Computed values

| compound | space group | system | functional | remark | result | measured |
|---|---|---|---|---|---|---|
| C4H4Cl2 | P-1 | at 3 GPa | evGW@r²SCAN | - | calculated smallest direct gap 5.251 eV | - |
| GeO4Si3Sr12 | Pm | +3% strain applied along the [001] axis | CAM-B3LYP | - | calculated smallest direct gap 3.301 eV | - |
| Ga4SSe3 | P63mc | at 1.5 GPa | TASK | - | calculated smallest direct gap 2.341 eV | - |
| Ti2Pt2InSb | I-42d | +2.4% biaxial strain in the (001) plane | B1WC | - | calculated smallest direct gap 1.433 eV | - |
| alpha-cristobalite O2Si | P41212 | - | MVS | - | calculated smallest direct gap 6.775 eV | O2Si (P42/mnm): optical gap 8.75 eV (single crystal, 290 K, optical absorption threshold) |
| MgCd4Zn3Se8 | P3m1 | on the lattice of MgCd4Zn3S8 | MS-B86bl | - | calculated smallest direct gap 1.244 eV | - |
| C14H14F2N2OZn | P-1 | - | evGW0@r²SCAN | - | calculated smallest direct gap 4.339 eV | - |
| C18H16Cl2N4O2Se2 | P-1 | - | r²SCAN+rVV10 | - | calculated smallest direct gap 2.248 eV | - |
| Al3As3InSb | P3m1 | - | PBE0 | - | calculated smallest direct gap 1.718 eV | - |
| Al4Se5Te | C2 | - | HSE03 | - | calculated smallest direct gap 1.554 eV; median optical transition energy 5.099 eV | - |
| Cd2Cl6Mg | C2/m | with the lattice vectors of MgZn2Cl6 | HSE06 hybrid DFT | - | calculated smallest direct gap 5.518 eV | - |
| S2SeSr2Te | Pm | - | r²SCAN+D3(BJ) | - | calculated smallest direct gap 0.324 eV | - |
| AsBiCuK4Li | Cm | - | DFT (PBEsol) | - | calculated smallest direct gap 0.971 eV | - |
| O6SbSr2Y | P21/c | at 8 GPa | HSE06 hybrid DFT | - | calculated smallest direct gap 6.310 eV | - |
| InAlAs2 | P3m1 | - | r²SCAN0+SOC | - | calculated smallest direct gap 1.933 eV | - |
| BaCaO6Sn2 | P4/mmm | - | DD-r²SCANH | - | calculated smallest direct gap 4.174 eV | - |
| NaScAs2O7 | C2 | - | DFT (PBEsol) | - | calculated smallest direct gap 3.626 eV | - |
| PbS3 | P21/m | at 1.5 GPa | HSE06 hybrid DFT | doubtful | calculated smallest direct gap 0.447 eV | - |
| F6LiNb | R-3 | - | vdW-DF-cx | doubtful: it relaxed to a cell whose proportions differ from the given one's by over 8% | calculated smallest direct gap 5.403 eV | - |
| AuLiO4Sr2 | P4/mmm | (001) in-plane biaxial strain of -1% | DFT (PBEsol) | - | calculated smallest direct gap 1.367 eV | - |
| Cd2Pb2Se5Sn | C2/m | - | HSE06 hybrid DFT | - | calculated smallest direct gap 0.988 eV | - |
| RaAs2O6 | P-31m | - | SCAN | - | calculated smallest direct gap 4.163 eV | - |
| BrCd2I11Pb4 | Pm | - | HSE06 hybrid DFT | - | calculated smallest direct gap 2.700 eV | - |
| AgNaSc2Te4 | Ima2 | - | HSE06 hybrid DFT | - | calculated smallest direct gap 1.373 eV | - |
| CuNaSe | Cmme | - | HSE06 hybrid DFT | - | calculated smallest direct gap 3.264 eV | - |
| ScInPbCl6 | P312 | - | HSE06 hybrid DFT | - | calculated smallest direct gap 4.417 eV | - |
| Pb4S3Se3Sn2 | Cm | (100) in-plane biaxial strain of -1% | HSE06 hybrid DFT | - | calculated smallest direct gap 0.574 eV; strain-induced change in total energy 1.034 meV per atom; mean biaxial stress (tension positive) -0.592 GPa | - |
| Na2NbS4V | P-6m2 | - | r²SCAN0 | - | calculated smallest direct gap 1.407 eV | - |
| P2Se3 | P-3m1 | with the lattice vectors of As2Se3 | r2SCAN meta-GGA | - | calculated smallest direct gap 0.583 eV | - |
| Bi4SSeTe4 | P2/m | -2.25% strain applied along the [010] axis | HSE06+D3 | - | calculated smallest direct gap 0.787 eV; strain-induced change in total energy 3.354 meV per atom; uniaxial stress (+ tensile, − compressive) -1.483 GPa | - |
| chalcopyrite As2CdSi | I-42d | - | vdW-DF2 | - | calculated smallest direct gap 0.430 eV | band gap 1.6 eV |
| double perovskite Sr2AlTaO6 | Fm-3m | - | vdW-DF3-opt2 | - | calculated smallest direct gap 3.648 eV | - |